V2CB, (110) film, about 8 Å thick ({100} on the underlying cubic axes), with Nb for the outermost V by LDA => work function 4.43 eV
NbWCr2N2 (niobium tungsten chromium nitride) [P4/nmm], (100) surface plane, 6.0 Å slab by r2SCAN (remark: doubtful) => work function 4.21 eV
PdSe2 [Pa-3], (100) surface, 9.3 Å film by PBE => work function 4.85 eV [experimental value: PdSe2 (puckered pentagonal layered, Pbca): work function 4.88 eV (film, 20 layers, Kelvin probe force microscopy)]
Mo1 S1 Se1, chlorine substituting for selenium (ClSe) in a sheet, 14.3% Cl doping by PBE (remark: doubtful) => work function 3.83 eV
hcp Y(10-11) [P63/mmc], 10.9 Å slab by vdW-DF-C09 => work function 2.46 eV [experimental value: Y (P63/mmc): work function 3.1 eV (photoelectric measurement)]
AuCu3-type LaTl3(111), 11.1 Å slab by PBEsol => work function 3.52 eV
AgIn intermetallic [C2/m], (100) surface plane, 9.8 Å slab by vdW-DF-C09 => work function 4.05 eV
VMoGe4 (vanadium molybdenum germanide) [P21/m], (100) surface plane, 18.9 Å slab by PBE => work function 4.58 eV
L12 Pd3Au [Pm-3m], (111) surface, 4.5 Å film by PBE => work function 5.35 eV
Co2HfSi2 (cobalt hafnium silicide) [I4/mmm], (100) surface plane, 3.7 Å slab by PBEsol => work function 4.74 eV
Nb2RhGa intermetallic [Pmmm], (110) surface plane, 6.9 Å slab by PW91 => work function 4.70 eV
C2 N3 Ti5(100) [C2/m], 17.5 Å slab by PBE => work function 4.19 eV
La3Sc [Imm2], (100) surface, 3.6 Å film by r2SCAN => work function 2.63 eV
LaNi2SnSi (lanthanum nickel tin silicide) [I4mm], (100) surface plane, 4.3 Å slab by PBE => work function 3.66 eV
Y2In intermetallic [P63/mmc], (10-10) surface plane, 18.5 Å slab by PBE => work function 2.99 eV
MnFe intermetallic [P4/mmm], (110) surface plane, 5.1 Å slab by PBEsol (remark: doubtful) => work function 4.95 eV
TiMoSi4 (titanium molybdenum silicide) [F222], (110) surface plane, 6.1 Å slab by rVV10 => work function 4.41 eV
NbW2S6 (niobium tungsten sulfide), chlorine substituting for sulfur (ClS) (next to 1 Nb and 2 W) in a sheet, 1 out of 30 by PBEsol (remark: doubtful) => work function 5.77 eV
TiPdGe [P-62m], (10-10) surface, 7.6 Å film by r2SCAN => work function 4.32 eV
VPtNi intermetallic [Imm2], (010) surface plane, 7.3 Å slab by PBE => work function 4.55 eV
FeNiB2 [Pmn21], (100) surface, 9.2 Å film by RPBE (remark: doubtful) => work function 4.80 eV
Pd2BiSb (palladium bismuth antimonide) [P-6m2], (11-20) surface plane, 10.5 Å slab by r²SCAN+rVV10 => work function 4.60 eV
IrTe2 [P-3m1], sheet, 2 layers by PBE+D3(BJ) => work function 4.80 eV [experimental value: IrTe2 (P-3m1): work function 5.3 eV (single crystal, (001) face, 298 K, photoemission secondary-electron edge)]
As1 Bi1 Ga2(11-20) [R3m], 6.3 Å slab by LDA => work function 4.81 eV